First-principles data

rutile SnO$_2$ (space group P4$_2$/mnm, #136) (-2% (001) biaxial strain) was studied in SevenNet-l3i5 (machine-learned potential), where its volume equals 12.3 Å³/atom. In the lab, unstrained SnO2 (P42/mnm) shows a volume of 11.92 Å³/atom (diffraction).
Within MACE-MPA-0 (machine-learned potential), PtPd2NiSi4 (space group P4mm) (-3.6% biaxial strain in the (001) plane) is found to have a volume of 13.1 Å³/atom.